{"compound": "Au₃Ga", "space_group": "Immm, orthorhombic", "method": "WC", "density of states within about 0.2 eV of the Fermi energy [states/eV per atom]": 0.222, "mean magnitude of the group velocity on the Fermi surface [10⁵ m/s]": 8.725}
{"compound": "SrHg₅Bi₄", "space_group": "P-3m1, trigonal", "method": "LDA", "density of states within about 0.2 eV of the Fermi energy [states/eV per atom]": 0.391}
{"compound": "Sn₃S", "space_group": "Pmm2, orthorhombic", "method": "WC", "remark": "doubtful", "density of states within about 0.2 eV of the Fermi energy [states/eV per atom]": 0.400, "mean magnitude of the group velocity on the Fermi surface [10⁵ m/s]": 7.185}
{"compound": "Y2Pt2In", "space_group": "P4/mbm", "method": "PBEsol+D3(BJ)+SOC", "remark": "doubtful", "density of states within about 0.2 eV of the Fermi energy [states/eV per atom]": 0.557}
{"compound": "beta-CoGa", "system": "uniaxial strain ε = +1.2% along [001]", "method": "PBEsol", "density of states within about 0.2 eV of the Fermi energy [states/eV per atom]": 0.664, "mean magnitude of the group velocity on the Fermi surface [10⁵ m/s]": 2.735, "E_strain [meV atom⁻¹]": 0.274, "uniaxial stress (tension positive) [GPa]": 0.625}
{"compound": "CoBiO3", "space_group": "Pm-3m", "method": "LDA", "density of states within about 0.2 eV of the Fermi energy [states/eV per atom]": 0.765, "spin polarization P close to the Fermi level [%]": -79.08, "maximum atom-resolved spin moment [μ_B]": 1.399, "observed": "CoBiO3 (tetragonal, P4mm): ordered moment 2.93 μB (for Co, 300 K)"}
{"compound": "MgPt₄PdSb", "space_group": "P4/mmm, tetragonal", "system": "-0.75% isotropic strain within the (001) plane", "method": "r2SCAN", "density of states within about 0.2 eV of the Fermi energy [states/eV per atom]": 0.341, "E_strain [meV atom⁻¹]": 1.428, "mean biaxial stress (tension positive) [GPa]": -1.615}
{"compound": "Fe₂Pd₃Pt₂Ni", "space_group": "Pmm2, orthorhombic", "method": "PBEsol", "remark": "doubtful", "density of states within about 0.2 eV of the Fermi energy [states/eV per atom]": 0.979}
{"compound": "YGe₂", "space_group": "P6/mmm, hexagonal", "method": "LDA", "density of states within about 0.2 eV of the Fermi energy [states/eV per atom]": 0.478, "mean magnitude of the group velocity on the Fermi surface [10⁵ m/s]": 6.729}
{"compound": "LaAuCuGa₂", "space_group": "P4/nmm, tetragonal", "system": "+0.5% isotropic strain within the (001) plane", "method": "PBEsol", "density of states within about 0.2 eV of the Fermi energy [states/eV per atom]": 0.590, "mean biaxial stress (tension positive) [GPa]": 0.621}
{"compound": "Mo5Ru3Ni2", "space_group": "Cm", "system": "at 10 GPa", "method": "r2SCAN+rVV10", "density of states within about 0.2 eV of the Fermi energy [states/eV per atom]": 0.859}
{"compound": "Mg3La4Ag", "space_group": "P4/mmm", "method": "HSEsol", "density of states within about 0.2 eV of the Fermi energy [states/eV per atom]": 0.723}
{"compound": "Pu₄BiAs₃", "space_group": "Pm-3m, cubic", "method": "v2-sregTM", "density of states within about 0.2 eV of the Fermi energy [states/eV per atom]": 1.926, "spin polarization P close to the Fermi level [%]": 98.44, "maximum atom-resolved spin moment [μ_B]": 4.962}
{"compound": "Ti₃MoCo₂Si₃", "space_group": "Amm2, orthorhombic", "system": "+1% isotropic strain within the (001) plane", "method": "PBEsol", "density of states within about 0.2 eV of the Fermi energy [states/eV per atom]": 0.584, "E_strain [meV atom⁻¹]": 2.949, "mean biaxial stress (tension positive) [GPa]": 3.439}
{"compound": "RhInCu₂", "space_group": "Pmm2, orthorhombic", "system": "in the RhAgCu₂ lattice", "method": "PBEsol", "density of states within about 0.2 eV of the Fermi energy [states/eV per atom]": 0.484, "GH [GPa]": 66.98, "polycrystalline Young's modulus (Hill) [GPa]": 181.7, "νH": 0.356, "longitudinal sound speed in the polycrystalline material [km s⁻¹]": 5.282, "polycrystalline shear wave velocity [km s⁻¹]": 2.497}
{"compound": "Nb6MnTl", "space_group": "Pm-3", "method": "HSE06", "density of states within about 0.2 eV of the Fermi energy [states/eV per atom]": 0.511}
{"compound": "HfFe4Ag", "space_group": "F-43m", "method": "optB88-vdW", "density of states within about 0.2 eV of the Fermi energy [states/eV per atom]": 1.065, "spin polarization P close to the Fermi level [%]": -46.72, "maximum atom-resolved spin moment [μ_B]": 2.065}
{"compound": "Ti₃Mo₄", "space_group": "I4/mmm, tetragonal", "method": "LDA", "density of states within about 0.2 eV of the Fermi energy [states/eV per atom]": 1.084}
{"compound": "Sc₂LiCu₂", "space_group": "I4/mmm, tetragonal", "system": "in the Sc₂PtCu₂ lattice", "method": "r2SCAN", "density of states within about 0.2 eV of the Fermi energy [states/eV per atom]": 0.560, "GH [GPa]": 33.08, "polycrystalline Young's modulus (Hill) [GPa]": 87.93, "C11 [GPa]": 108.4, "C12 [GPa]": 76.30, "C13 [GPa]": 67.55}
{"compound": "Ta4Pt5Pd", "space_group": "P4/mmm", "system": "+3% uniaxial strain along [100]", "method": "r2SCAN+rVV10", "density of states within about 0.2 eV of the Fermi energy [states/eV per atom]": 0.652, "uniaxial stress (tension positive) [GPa]": 7.966}
{"compound": "Ba₃ScPt₄", "space_group": "P4/mmm, tetragonal", "method": "HSE06", "density of states within about 0.2 eV of the Fermi energy [states/eV per atom]": 0.245}
{"compound": "In₄NPAs₂", "space_group": "P3m1, trigonal", "system": "pressure: 2 GPa", "method": "HSE06", "density of states within about 0.2 eV of the Fermi energy [states/eV per atom]": 0.049}
{"compound": "Co₅In₂Ni", "space_group": "R3m, rhombohedral", "system": "-2% isotropic strain within the (10-10) plane", "method": "PBEsol", "density of states within about 0.2 eV of the Fermi energy [states/eV per atom]": 1.077, "spin polarization P close to the Fermi level [%]": -63.97, "maximum atom-resolved spin moment [μ_B]": 1.868, "E_strain [meV atom⁻¹]": 7.056, "mean biaxial stress (tension positive) [GPa]": -4.228}
{"compound": "MoSn₂S₂Se₄", "space_group": "P3m1, trigonal", "method": "r2SCAN+rVV10", "density of states within about 0.2 eV of the Fermi energy [states/eV per atom]": 0.183}
{"compound": "B2 CoFe", "method": "LDA", "density of states within about 0.2 eV of the Fermi energy [states/eV per atom]": 0.925, "mean magnitude of the group velocity on the Fermi surface [10⁵ m/s]": 3.243, "spin polarization P close to the Fermi level [%]": -66.38, "maximum atom-resolved spin moment [μ_B]": 2.588, "magneto-crystalline anisotropy energy per atom (positive values indicate an easy axis) [meV atom⁻¹]": 0.000, "volumetric magnetocrystalline anisotropy Kmc (positive for easy axis, negative for easy plane) [MJ/m³]": 0.000, "observed": "ordered moment 3 μB (CuZn type, for Fe, ordered state); Fe0.5Co0.5 (alloy): magnetic anisotropy constant -0.0068 MJ/m³ (293 K, K1; composition in %)"}
{"compound": "CrAs", "space_group": "I41md", "system": "on the lattice of VAs", "method": "MS1", "density of states within about 0.2 eV of the Fermi energy [states/eV per atom]": 0.766, "mean magnitude of the group velocity on the Fermi surface [10⁵ m/s]": 2.222, "spin polarization P close to the Fermi level [%]": -6.30, "maximum atom-resolved spin moment [μ_B]": 2.027, "observed": "unstrained CrAs (orthorhombic MnP-type, Pnma): ordered moment 1.7 μB (powder, for Cr, neutron diffraction)"}
{"compound": "YTiF₆", "space_group": "Fm-3m, cubic", "system": "+1% isotropic strain within the (110) plane", "method": "WC", "density of states within about 0.2 eV of the Fermi energy [states/eV per atom]": 0.746, "spin polarization P close to the Fermi level [%]": 100, "maximum atom-resolved spin moment [μ_B]": 0.801}
{"compound": "La₂AgAuSn₄", "space_group": "Amm2, orthorhombic", "method": "r2SCAN", "density of states within about 0.2 eV of the Fermi energy [states/eV per atom]": 0.364}
{"compound": "LiNbPt₂", "space_group": "P4/mmm, tetragonal", "system": "+1% isotropic strain within the (001) plane", "method": "PBEsol", "density of states within about 0.2 eV of the Fermi energy [states/eV per atom]": 0.588, "mean magnitude of the group velocity on the Fermi surface [10⁵ m/s]": 5.609, "E_strain [meV atom⁻¹]": 2.255, "mean biaxial stress (tension positive) [GPa]": 2.253}
{"compound": "CuGeOS", "space_group": "P4/nmm", "method": "r2SCAN+rVV10", "density of states within about 0.2 eV of the Fermi energy [states/eV per atom]": 0.333}
{"compound": "cubic nickel monoxide", "method": "WC", "remark": "not the ground state", "density of states within about 0.2 eV of the Fermi energy [states/eV per atom]": 0.728, "mean magnitude of the group velocity on the Fermi surface [10⁵ m/s]": 3.145, "spin polarization P close to the Fermi level [%]": -7.16, "maximum atom-resolved spin moment [μ_B]": 1.275, "observed": "ordered moment 1.77 μB (rocksalt (cubic), antiferromagnetic, for Ni)"}
{"compound": "Y₂CoMnO₆", "space_group": "R-3, rhombohedral", "method": "r2SCAN", "remark": "doubtful: the run may have ended in a false, metastable or unconverged electronic or spin state", "density of states within about 0.2 eV of the Fermi energy [states/eV per atom]": 1.195, "maximum atom-resolved spin moment [μ_B]": 0.001}